## Ru2 Se6 Sr1 in No. 162
MACE-MPA-0 (machine-learned potential) results
remark: without LO-TO splitting
highest zone-center phonon: 187 cm-1

## V2Ti3Si4 in P21/c, +1.5% biaxial strain in the (001) plane
DFT (r2SCAN) results
computed band gap: 0.00 eV

## Co4 Pd1 Pt1 in No. 156
DFT (LDA) results
magnetic moment: 1.20 μB/atom

## Co1 Na2 Se2 in No. 72, 120° magnetic spiral
DFT (LDA) results
remark: doubtful
energy relative to the parallel start: 3.079 meV per Co atom

## C1 Hf6 N5 in No. 12
DFT (LDA) results
density of states within about 0.4 eV of the Fermi level: 0.266 states/eV per atom

## Cd4 Mn6 S3 Se6 Te1 in No. 6
DFT-PBEsol results
largest spin moment on one atom: 4.315 μB

## Hf2 N4 Nb1 V1 in No. 2, 80% unlike-species pairs, P1̄ ordering
PBEsol+SOC results
remark: doubtful: it includes the strain energy of another functional's geometry
energy relative to the Cm order: -4.107 meV/atom

## Al1 Cu1 Te4 Zn2 in No. 42
DFT (r2SCAN) results
computed band gap: 1.64 eV

## Cu1 O3 Sn2 in No. 59
mTASK results
density of states within about 0.4 eV of the Fermi level: 0.342 states/eV per atom

## Cd1 Se2 Zn1 in No. 156
DFT-PBEsol results
lowest optical phonon at the zone centre (negative if imaginary): 38.91 cm⁻¹

## Ba2NiO4 in Fd-3m
DFT (r2SCAN) results
formation energy: -1.70 eV/atom

## beta-krypton difluoride
rev-vdW-DF2 results
hole mass (harmonic mean over directions): 2.172 m_e

## NbWS3Se in P3m1
r2SCAN+D3(BJ)+SOC results
computed band gap: 0.00 eV

## Hf1 S1 Te1 in No. 39
r2SCAN+D3(BJ) results
lattice constant a: 12.99 Å
lattice constant b: 3.800 Å
lattice constant c: 6.554 Å
density: 6.940 g/cm³
mean distance to the nearest neighbour: 2.647 Å
shortest distance from Hf to its first shell of neighbours: 2.531 Å

## Ni1 Pt3 in No. 123
WC results
remark: not the ground state
magnetic moment: 0.34 μB/atom

## Ga2 Ge1 O6 Si1 in No. 157, at 3 gigapascals
DFT (r2SCAN) results
computed band gap: 3.91 eV

## MgCdO2 in P4/mmm
vdW-DF2 results
formation energy: -2.01 eV/atom

## V₂GaC MAX phase
RPA@r2SCAN results
formation energy: -0.56 eV/atom

## TiW2CrN4 in P3m1, P3m1 order with 4% unlike pairs
DFT (r2SCAN) results
magnetic moment: 0.38 μB/atom

## Cd2 Cs2 Cu2 S1 Se3 in No. 8
M06-SX results
computed smallest direct gap: 3.478 eV

## Al1 Cu1 Ni1 in No. 156
hybrid DFT (HSE06) results
formation energy: 0.02 eV/atom

## Ag2CoI4 in P-42m, spins parallel
rVV10 results
volume: 36.5 Å³/atom

## Na2SnMoN4 in I-4
DFT-PBEsol results
electron effective mass: 0.50 m_e

## Cd1 Pb3 S2 Se2 in No. 160, biaxially strained by -2.25% in the (112̄0) plane
PET-OMAD-S (machine-learned potential) results
energy relative to the unstrained cell: 6.274 meV/atom
mean in-plane stress, positive in tension: -1.824 GPa

## Ge2 Ru1 Sn3 Y3 in No. 189, uniaxial [11̄00] strain of +1.5%
DFT-PBEsol results
density of states within about 0.2 eV of the Fermi level: 0.518 states/eV per atom
energy relative to the unstrained cell: -1.205 meV/atom
uniaxial stress, positive in tension: -0.607 GPa

## Mn2 Ni1 Pd1 Sb2 in No. 160, biaxially strained by +1% in the (0001) plane
DFT-PBEsol results
lattice constant a: 4.252 Å
lattice constant c: 20.61 Å
density: 8.003 g/cm³
mean distance to the nearest neighbour: 2.539 Å
shortest distance from Pd to its first shell of neighbours: 2.621 Å
longest distance from Pd to its first shell of neighbours: 2.666 Å

## manganese gallium selenide (MnGa₂Se₄) in No. 82
hybrid DFT (HSE06) results
computed band gap: 2.52 eV
measured: band gap = 2.67 eV (defective chalcopyrite, single crystal, 0 K, temperature-dependent optical absorption)

## Ca1 In2 in No. 194, +4.5% (112̄0) biaxial strain, out-of-plane dimension fixed
DFT (r2SCAN) results
mean distance to the nearest neighbour: 3.098 Å
shortest distance from Ca to its first shell of neighbours: 3.313 Å
longest distance from Ca to its first shell of neighbours: 4.083 Å

## As1 Co1 Ir1 La1 P1 in No. 21
DFT (r2SCAN) results
computed band gap: 0.00 eV

## CrAs2Se6 in R3, +1.6% biaxial strain in the (0001) plane
rev-vdW-DF2 results
lattice constant a: 6.461 Å
lattice constant c: 19.78 Å
density: 4.707 g/cm³
mean distance to the nearest neighbour: 2.424 Å
shortest distance from As to its first shell of neighbours: 2.408 Å
longest distance from As to its first shell of neighbours: 2.428 Å

## PbGeAs2 in I-42d
optB86b-vdW results
remark: doubtful: it includes the strain energy of another functional's geometry
formation energy: 0.12 eV/atom

## Al4N2AsSb in Pmm2
DFT-PBEsol results
remark: without LO-TO splitting
highest zone-center phonon: 657 cm-1